{"formula": "hexagonal ScZrCu4Ga2", "sg": "P-6m2", "xc": "r2SCAN", "phonon-limited in-plane resistivity ρab at room temperature [μΩ cm]": 18.95, "phonon resistivity ρph parallel to c at room temperature [μΩ cm]": 50.36, "electron-phonon coupling parameter": 0.334, "300 K electron mean free path [nm]": 7.518}
{"formula": "famatinite Cu3SbS4", "sg": "I-42m", "case": "+2% uniaxial deformation along [100]", "xc": "AM05", "cell volume per atom [Å3/atom]": 19.5, "measured": "unstrained Cu3SbS4 (I-42m): volume 19.55 Å³/atom (diffraction)"}
{"formula": "rhombohedral AuAlS2", "sg": "R-3m", "xc": "LDA", "mh* (harmonic average over directions) [m_e]": 0.596, "arithmetic mean of the Voigt and Reuss shear moduli [GPa]": 31.60, "Hill Young's modulus EH [GPa]": 85.10, "elastic constant C11 [GPa]": 120.3, "elastic constant C12 [GPa]": 42.79}
{"formula": "RbLaIn2Cl6", "sg": "R3", "case": "+1.6% biaxial strain in the (10-10) plane, other dimensions held", "xc": "PBEsol", "static dielectric constant": 12.9}
{"formula": "trigonal Ti3VC2Si2", "sg": "P3m1", "case": "in the Ti3VC2Ge2 lattice", "xc": "r2SCAN", "electronic density of states near the Fermi level (within about 0.2 eV) [states/eV per atom]": 0.562}
{"formula": "Hf2CrN3", "sg": "Immm", "case": "-1.5% biaxial strain in the (001) plane", "xc": "MACE-MPA-0 (machine-learned potential)", "lowest optical phonon frequency at Γ (imaginary shown as negative) [1/cm]": 110.7}
{"formula": "rhombohedral Cd2Zn2Se3Te", "sg": "R3m", "xc": "Stillinger-Weber (force field)", "remark": "without LO-TO splitting", "highest optical phonon frequency at Γ [1/cm]": 307}
{"formula": "tetragonal Cs2SCl4Br2", "sg": "I4/mmm", "xc": "r2SCAN", "cell volume per atom [Å3/atom]": 31.9}
{"formula": "InNiF6", "sg": "R-3", "case": "-1.5% uniaxial strain along [0001]", "xc": "HSE06", "remark": "doubtful: the run may have ended in a false, metastable or unconverged electronic or spin state", "net spin moment [Bohr magnetons per atom]": 0.12}
{"formula": "trigonal In6P3AsSb2", "sg": "P3m1", "xc": "r2SCAN", "E_f [eV per atom]": -0.28}
{"formula": "BaIn2AgZn", "sg": "I4mm", "xc": "optB88-vdW", "electronic density of states near the Fermi level (within about 0.2 eV) [states/eV per atom]": 0.560}
{"formula": "monoclinic Zn2SnSeS3", "sg": "Cm", "xc": "GW (G₀W₀@PBEsol)", "calculated Eg^dir [eV]": 2.608}
{"formula": "Al2ZrO5", "sg": "Cmcm", "xc": "HLE16", "calculated energy band gap [eV]": 4.89}
{"formula": "tetragonal MgIn2SnN4", "sg": "I-42m", "xc": "WC", "remark": "doubtful: it includes the strain energy of another functional's geometry", "E_f [eV per atom]": -0.20}
{"formula": "tetragonal Ba2HfSe4", "sg": "I4/mmm", "case": "biaxially strained by +1.5% in the (001) plane", "xc": "PBEsol", "lowest optical phonon frequency at Γ (imaginary shown as negative) [1/cm]": -27.69}
{"formula": "orthorhombic Sb3Ga2PAs4", "sg": "Imm2", "xc": "r2SCAN", "theoretical density [g/cm^3]": 5.092, "average nearest-neighbour interatomic distance [Å]": 2.570, "unit-cell parameter a [Å]": 3.969, "unit-cell parameter b [Å]": 3.999, "lattice parameter c [Å]": 34.33, "average distance from the Sb site to its 4 nearest neighbors [Å]": 2.774}
{"formula": "Mg2Hf2Zr", "sg": "I4/mmm", "xc": "vdW-DF3-opt1", "cell volume per atom [Å3/atom]": 21.7}
{"formula": "rhombohedral Na2B2ZrO6", "sg": "R-3m", "xc": "PBEsol", "mh* (harmonic average over directions) [m_e]": 1.718}
{"formula": "monoclinic Bi3ScS3Te3", "sg": "Pm", "xc": "r²SCAN+D3(BJ)-ATM", "remark": "doubtful", "conduction-band effective mass [m_e]": 0.31}
{"formula": "InAl2GaAsSb3", "sg": "Pm", "xc": "r²SCAN+D4", "cell volume per atom [Å3/atom]": 28.6}
{"formula": "rhombohedral Sc2SbSe", "sg": "R-3m", "xc": "PBEsol", "lowest optical phonon frequency at Γ (imaginary shown as negative) [1/cm]": 143.6}
{"formula": "orthorhombic Sc4SeS3Cl4", "sg": "Fmm2", "xc": "r²SCAN+rVV10", "remark": "doubtful", "mh* (harmonic average over directions) [m_e]": 0.632}
{"formula": "TaW2CN2", "sg": "Cm", "xc": "r²SCAN+D3(BJ)-ATM", "electronic density of states near the Fermi level (within about 0.2 eV) [states/eV per atom]": 0.301, "orientationally averaged unscreened plasma frequency [eV]": 4.546, "direction-averaged ρλ [10⁻¹⁶ Ω m²]": 12.59}
{"formula": "La2YTi", "sg": "Pmmm", "xc": "MS0", "cell volume per atom [Å3/atom]": 29.7}